Q: What does vdW-DF3-opt2 give for CaMoO₃ (space group Pbcm)?
A: The net magnetic moment is 0.0 μB per atom.

Q: What does DD-r2SCANH with spin-orbit coupling give for yttrium phosphate (space group P4̄m2)?
A: The calculated band gap is 8.3 eV.
When YPO4 (I41/amd) is measured, the optical gap is 8.55 eV (powder, 7 K, exciton peak in VUV luminescence excitation spectrum).

Task: estimate the r2SCAN+rVV10 result for AgBiSr (space group Pnma).
Answer: net magnetic moment 0.0 μB per atom

Q: What does r2SCAN give for AlNi₂Si (space group P6₃/mmc)?
A: The formation energy is -0.6 eV per atom.

Task: estimate the r2SCAN result for Zr2CrMn2Pd13 (space group P-62m).
Answer: formation energy -0.5 eV per atom

Q: What does PBEsol give for Co₂CuIn₂NiTi₂ (space group P4̄m2)?
A: The largest atomic moment is 0.79 μB and the lead of parallel spins over the best other order is -12 meV per magnetic atom.

Q: What does r2SCAN+U give for Ac2NiCrO6 (space group C2/m)?
A: The net magnetic moment is 0.4 μB per atom.

Task: estimate the r2SCAN+U result for Fe₂Li₂NiO₅ (space group C2/c).
Answer: density 4.91 g/cm³ and energy above competing phases 4 meV/atom

Task: estimate the r2SCAN+rVV10 result for Cu₂P (space group Fm3̄m).
Answer: calculated band gap 0.0 eV

Q: What does r2SCAN give for VMo2N3 (space group P21/m) (no spin)?
A: The density is 8.29 g/cm³, the cohesive energy is 5.83 eV/atom and the states at Fermi level is 0.266 per eV per atom.

Q: What does r2SCAN+rVV10 give for perovskite lanthanum tantalum oxynitride (space group Imma)?
A: The volume is 13 Å³ per atom.

Q: What does r2SCAN+rVV10 give for In3AsS6 (space group C2)?
A: The net magnetic moment is 0.0 μB per atom.

Task: estimate the r2SCAN result for Fe₆O₁₂U (space group R3̄).
Answer: net magnetic moment 0.0 μB per atom

Task: estimate the r2SCAN result for Fe₂GeSn (space group P3̄m1) (remark: the magnetic order is undecided).
Answer: largest atomic moment 2.67 μB, magnetisation 0.50 T, size of the spin polarisation at Fermi level 11 % and lead of parallel spins over the best other order -2 meV per magnetic atom

Q: What does r2SCAN give for GeScW₂ (space group Pmma)?
A: The net magnetic moment is 0.0 μB per atom.

Q: What does diffusion Monte Carlo on cohesion (with LDA's fixed nodes) give for AsN₂Na (space group I4̄2d)?
A: The cohesive energy by diffusion Monte Carlo is 3.59 eV per atom.

Q: What does r2SCAN give for C₄Ga₅ (space group P2/m)?
A: The net magnetic moment is 0.0 μB per atom.

Q: What does r2SCAN+U give for NiO₅ZnZr (space group P1̄)?
A: The formation energy is -2.1 eV per atom.

Q: What does DD-RSH-CAM give for calcium nitride (space group C2/m)?
A: The calculated excess of the least direct gap over the band gap by DD-RSH-CAM is 0.06 eV.

Q: What does r2SCAN give for LaAl4Si3 (space group C2/m)?
A: The energy above competing phases is 96 meV/atom, the cohesive energy is 4.23 eV/atom and the states at Fermi level is 0.41 per eV per atom.

Q: What does r2SCAN give for BeNaSb (space group P2₁3)?
A: The net magnetic moment is 0.0 μB per atom.

Task: estimate the r2SCAN+rVV10 result for Cs8AuTl3In5Ga3 (space group P63).
Answer: volume 41 Å³ per atom

Task: estimate the r2SCAN result for WMoN4 (space group P-6m2).
Answer: volume 9 Å³ per atom

Q: What does r2SCAN give for Au₃HgNb₂V₁₀ (space group Pmmm)?
A: The largest atomic moment is 1.55 μB, the magnetisation is 0.00 T, the size of the spin polarisation at Fermi level is 0.00 % and the lead of parallel spins over the best other order is -83 meV per magnetic atom.

Task: estimate the r2SCAN result for AgCs₃I₂ (space group Cmcm).
Answer: formation energy -1.1 eV per atom

Q: What does diffusion Monte Carlo on cohesion (with LDA's fixed nodes, against r2SCAN) give for B6P (space group R-3m)?
A: The correction by diffusion Monte Carlo to the cohesive energy is -0.12 eV per atom.

Task: estimate the r2SCAN result for the (110) surface of ZrO2 (space group I4/m).
Answer: ionization potential 7.8 eV

Task: estimate the PET-MAD, harmonic, on a structure that the potential relaxed and DFT didn't result for Ga3O4 (space group C2/m).
Answer: lowest optical phonon at Γ (negative if imaginary) by a learned potential 100 cm⁻¹, highest phonon at Γ without the LO shift by a learned potential 759 cm⁻¹, lowest phonon among the waves that double the cell (negative if imaginary) by a learned potential 56 cm⁻¹, most imaginary phonon (negative, or 0 if there is none) by a learned potential 0 cm⁻¹, top of the phonon spectrum by a learned potential 782 cm⁻¹ and mean phonon frequency by a learned potential 375 cm⁻¹

Q: What does r2SCAN+U give for AgF₁₅Fe₄Ni (space group P2₁/m)?
A: The formation energy is -2.4 eV per atom.

Q: What does r2SCAN+rVV10 give for MnRu2Se5 (space group Cmc21)?
A: The formation energy is -0.4 eV per atom.

Task: estimate the r2SCAN result for BeB10C4 (space group C2).
Answer: shear modulus 215 GPa and Young's modulus 491 GPa

Task: estimate the PBEsol result for Cd₂K₂OTe₂ (space group I4/mmm).
Answer: density 5.17 g/cm³ and energy above competing phases 67 meV/atom